Simulation summary

Q: What does LDA give for SiSe2 (Ibam) (remark: doubtful: it relaxed to a cell whose proportions differ from the given one's by over 8%)?
A: The average volume per atom is 25.9 Å³/atom.
Experiment gives it a volume of 28.25 Å³/atom (diffraction).

Task: estimate the PBEsol result for SnWO5 (I4mm).
Answer: average volume per atom 18.5 Å³/atom

Q: What does AM05 give for InSc2AlN4 (P-4m2) (+0.75% biaxial strain in the (001) plane) (remark: doubtful)?
A: The hole effective mass (harmonic mean over directions) is 7.567 m_e.

Task: estimate the MACE-MPA-0 (machine-learned potential) result for AgInBi2 (Immm) (remark: doubtful: it relaxed to a cell whose proportions differ from the given one's by over 8%).
Answer: average volume per atom 28.7 Å³/atom

Q: What does LDA give for WRe (Cmmm) (at 16 GPa)?
A: The density of states N(E) averaged over approximately EF ± 0.2 eV is 0.772 states/eV per atom and the enthalpy difference with respect to the CsCl-type structure is 27.75 meV per atom.

Q: What does GFN1-xTB (tight binding) give for CoNiSi4 (R-3m) (+2% biaxial strain in the (0001) plane)?
A: The average volume per atom is 14.5 Å³/atom.

Q: What does PBE+D3(BJ) give for Zr2Pt3Se10 (P-3m1)?
A: The average volume per atom is 21.7 Å³/atom.

Task: estimate the PET-MAD-S 1.6 (machine-learned potential) result for In3GaP3Sb (Pm).
Answer: Debye characteristic temperature from elastic data 272.2 K

Task: estimate the r2SCAN result for Ge2As2O5 (P-3m1) (on the lattice of Ge2Sb2O5) (remark: doubtful).
Answer: density of states N(E) averaged over approximately EF ± 0.2 eV 0.095 states/eV per atom

Q: What does MACE-MPA-0 (machine-learned potential) give for Nb2CuCo (P4/mmm) (-3% uniaxial strain along [110])?
A: The strain energy per atom is 3.170 meV per atom and the uniaxial stress (tension positive) is -2.128 GPa.

Task: estimate the vdW-DF-cx result for In4GaAsSb4 (R3m).
Answer: theoretical band gap 0.00 eV

Task: estimate the MACE-MPA-0 (machine-learned potential) result for FeCoPd (P3m1).
Answer: average volume per atom 13.1 Å³/atom

Task: estimate the PET-OMat-S (machine-learned potential) result for Ti3Ag (Pm-3m) (+1% biaxial strain in the (001) plane).
Answer: strain energy per atom 0.965 meV per atom and average in-plane stress (tensile positive) 0.882 GPa

Q: What does PET-OMat-S (machine-learned potential) give for Ga5AlN6 (R3) (-0.8% biaxial strain in the (0001) plane)?
A: The strain energy per atom is 1.992 meV per atom and the average in-plane stress (tensile positive) is -3.429 GPa.

Task: estimate the PBEsol result for Ca4Cl5F3 (P-43m).
Answer: theoretical direct gap Eg,dir 5.098 eV

Q: What does PBE give for TaV2MoSe6 (R3) (remark: doubtful)?
A: The average volume per atom is 20.4 Å³/atom.

Task: estimate the PBEsol result for Na2ScBiSb (P4/nmm) (+0.8% biaxial strain in the (001) plane).
Answer: theoretical band gap 0.00 eV

Task: estimate the PBE result for Li2BiNbO6 (R3).
Answer: average electron effective mass 0.65 m_e

Q: What does PET-MAD-S 1.6 (machine-learned potential) give for rock-salt ScBi (Fm-3m) (remark: without LO-TO splitting)?
A: The highest optical phonon frequency at Γ is 180 cm^-1.

Task: estimate the PBE+rVV10L result for WTiSe2Te2 (P-6m2) (+0.5% biaxial strain in the (0001) plane) (remark: doubtful: the average over energy may be far from the value at the Fermi level itself, and can even change the other way).
Answer: density of states N(E) averaged over approximately EF ± 0.2 eV 0.510 states/eV per atom

Q: What does PBE give for rock-salt ZrN (Fm-3m)?
A: The density of states N(E) averaged over approximately EF ± 0.2 eV is 0.323 states/eV per atom and the mean magnitude of the group velocity on the Fermi surface is 10.42 10⁵ m/s.

Task: estimate the SevenNet-0+D3(BJ) (machine-learned potential) result for In2GeSiO7 (Cm).
Answer: formation energy -2.04 eV per atom

Task: estimate the LDA result for Sn2GeSe6 (P-31m).
Answer: G_VRH 20.55 GPa, modulus of elasticity (Hill average) 52.30 GPa, C11 121.5 GPa, C12 34.47 GPa and C13 20.40 GPa

Task: estimate the LDA result for CaAl2 (P6/mmm) (started as P-3m1) (remark: doubtful: it includes the strain energy of another functional's geometry).
Answer: energy per atom referenced to the P6/mmm structure -2.68 meV per atom